DFT results

r2SCAN+rVV10 gives Cs3Ta2Ni3S8 [C2] a net magnetization of 0.19 μ_B/atom. r2SCAN gives the manganese nickel rhodium boride Mn2NiRh5B2 [P4/mbm, tetragonal] a net magnetization of 0.16 μ_B/atom. r2SCAN gives intermetallic BaSrCa4 [F-43m, cubic] a net magnetization of 0.00 μ_B/atom. r2SCAN+rVV10 predicts that Cu2MnSnTe2Se2 [C2, monoclinic] has a net magnetization of 0.00 μ_B/atom. r2SCAN+U+rVV10 gives K4Cu3Br10 [I4/mmm] a net magnetization of 0.02 μ_B/atom. r2SCAN+U predicts that the bismuth nickel scandium oxide Bi2NiScO6 [Pc, monoclinic] has a net magnetization of 0.00 μ_B/atom. r2SCAN+U+rVV10 gives the vanadium iodide VI3 [C2/c, monoclinic] a net magnetization of 0.00 μ_B/atom. Measurements on VI3 (R-3) find a saturation moment per atom of 0.3 μB (magnetization). r2SCAN gives intermetallic FeNi4Cu2 [C2/m, monoclinic] a net magnetization of 0.77 μ_B/atom. r2SCAN predicts that the yttrium nickel antimonide Y12Ni6Sb [Im-3, cubic] has a net magnetization of 0.06 μ_B/atom. r2SCAN+U+rVV10 gives the rubidium manganese bromide Rb2Mn3Br8 [R-3m, rhombohedral] a net magnetization of 1.15 μ_B/atom. r2SCAN+rVV10 predicts that CuPSe3 [R-3, rhombohedral] has a net magnetization of 0.00 μ_B/atom. r2SCAN gives intermetallic Ti5IrZn2 [I4/mmm, tetragonal] a net magnetization of 0.00 μ_B/atom. r2SCAN predicts that intermetallic CoNi9Al2 [P-1, triclinic] has a net magnetization of 0.48 μ_B/atom. r2SCAN gives Pa2FePt3Si4 [P-4m2] a net magnetization of 0.00 μ_B/atom. r2SCAN+rVV10 predicts that C10H18CuN4O14P4 [P-1] has a net magnetization of 0.02 μ_B/atom. r2SCAN gives the calcium iron copper carbide CaFeCuC [P4/nmm, tetragonal] a net magnetization of 0.00 μ_B/atom.